Computed values

crystal, space group, system, method, remark, result, observed
Ga2In6Se5S3, No. 6, biaxially strained by -0.8% in the (001) plane, PBE+D3(BJ), -, electron band mass 0.12 mₑ, -
InSc5Y2N8, No. 65, under +0.75% shear between [010] and [001], r²SCAN, -, average nearest-neighbour interatomic distance 2.283 angstrom; smallest first-neighbour distance of yttrium 2.325 angstrom; maximum first-shell Y–neighbour separation r_max 2.355 angstrom, -
ZrSn2SiO8, C2/m, -, HSE06@PBE, -, calculated Eg (direct) 3.922 eV, -
Ruddlesden-Popper barium orthoplumbate, -, under +3.6% shear between [001] and [110], GGA-PBE, -, average nearest-neighbour interatomic distance 2.290 angstrom, -
As2SeTe2, -, "sheet, on the lattice of Sb2SeTe2", HSEsol, -, IP 5.69 eV, -
TaHfC2, No. 8, biaxially strained by -3% in the (001) plane, rSCAN, -, mean density of states in a window of roughly ±0.4 eV centred on EF 0.233 states/eV per atom, -
GaIn2PSb2, No. 119, -1% [001] uniaxial strain, r²SCAN, -, E(ε) − E(0) 0.489 meV/atom; σ_uniaxial (tensile > 0) -0.530 GPa, -
YNbO4, Pmc21, -, MACE-MPA-0 (machine-learned potential), -, bulk elastic modulus 120 GPa, -
PtNi, No. 3, "+1.6% strain along the [001] axis, no transverse cell relaxation", GGA-PBE, -, mean density of states in a window of roughly ±0.2 eV centred on EF 1.583 states/eV per atom; spin polarization P close to the Fermi level -59.41 %; maximum spin magnetic moment on a single atom 0.821 Bohr magnetons; E(ε) − E(0) 3.466 meV/atom; σ_uniaxial (tensile > 0) 5.131 GPa, "unstrained Ni0.5Pt0.5 (alloy, Fm-3m): ordered moment = 0.28 μB (for Ni, magnetic diffuse neutron scattering)"
h-BN, P63/mmc, +3% uniaxial strain along [0001], rev-vdW-DF2, -, calculated Eg (direct) 3.662 eV, "BN (hexagonal (layered), P63/mmc): smallest direct gap = 6.42 eV (film, 300 K, photocurrent excitation spectroscopy)"
Cs2GeCl3I3, No. 160, +0.75% [0001] uniaxial strain, GGA-PBEsol, -, cell volume per atom 36.8 A^3/atom, -
NiFe3B4, No. 6, biaxially strained by +0.8% in the (010) plane, GGA-PBE, -, net magnetic moment μ 0.33 μB/atom, -
Sn2GeSi, No. 25, -, GGA-PBEsol, -, heat of formation 0.11 eV atom⁻¹, -
CuIr2, No. 140, -, GGA-PBE, -, mean density of states in a window of roughly ±0.2 eV centred on EF 1.387 states/eV per atom, -
t-zirconium oxide, -, biaxially strained by -3.6% in the (110) plane, GGA-PBE, -, static dielectric constant ε0 42.1, "unstrained ZrO2 (tetragonal, P42/nmc): static permittivity = 26 (ceramic, 298 K, at 100 kHz)"
In2Se2HI, No. 25, -, PBE+D3(BJ), -, heat of formation -0.11 eV atom⁻¹, -
PbHfO3, I4/m, on the lattice of PbTiO3, GGA-PBEsol, -, average nearest-neighbour interatomic distance 2.009 angstrom; ⟨d⟩ from the Hf site to its 4 NNs 1.969 angstrom, -
Mo2S3Se, No. 164, under +4.5% shear between [1-100] and [11-20], DFT-LDA, doubtful, electron band mass 0.68 mₑ, -
Co4CdZnO8, No. 216, -, GGA-PBEsol, doubtful: it includes the strain energy of another functional's geometry, heat of formation -1.15 eV atom⁻¹, -
WNbO4, Cmmm, "+4.5% biaxial strain in the (001) plane, other dimensions held", GGA-PBEsol, without LO-TO splitting, top zone-centre optical mode 545 cm^-1, -
TlAgI2, P4/mmm, -, MACE-MPA-0 (machine-learned potential), without LO-TO splitting, top zone-centre optical mode 102 cm^-1, -
Sn2AuCu2Ni, No. 107, -, PET-OMat-S (machine-learned potential), -, bulk elastic modulus 101 GPa, -
ZnNi4O5, No. 71, biaxially strained by +3% in the (001) plane, SevenNet-0 (machine-learned potential), -, "E(ε) − E(0) 14.83 meV/atom; average in-plane normal stress (+ tensile, − compressive) 8.419 GPa", -
t-hafnium dioxide, -, -, MACE-MPA-0 (machine-learned potential), -, structural energy difference relative to the Pca21 form 22.08 meV/atom, -
phosphorus (P), -, free-standing 2D crystal, HSE06@PBE, -, calculated Eg (direct) 2.885 eV, -
Al3As2Sb, No. 156, +0.75% [1-100] uniaxial strain, GGA-PBEsol, -, E(ε) − E(0) 0.392 meV/atom; σ_uniaxial (tensile > 0) 0.697 GPa, -
Ni2CoSi6, No. 139, -, SevenNet-0 (machine-learned potential), -, heat of formation -0.42 eV atom⁻¹, -
Bi2SbAsSe3Te3, -, "free-standing 2D crystal, isotropic in-plane strain of +1%", GGA-PBE, doubtful, electron affinity (EA) 4.84 eV, -
Nb2ScRbO6, No. 121, -, GGA-PBE, -, heat of formation -2.63 eV atom⁻¹, -
Pd4GeSi, P-6m2, at 2.5 GPa, GGA-PBEsol, -, mean density of states in a window of roughly ±0.2 eV centred on EF 0.460 states/eV per atom, -
NbS2, P63/mmc, at 8 GPa, DFT-LDA, -, mean density of states in a window of roughly ±0.2 eV centred on EF 0.836 states/eV per atom, -
Na2NiCr3O8, R-3m, -, PBE+U, -, cell volume per atom 11.5 A^3/atom, -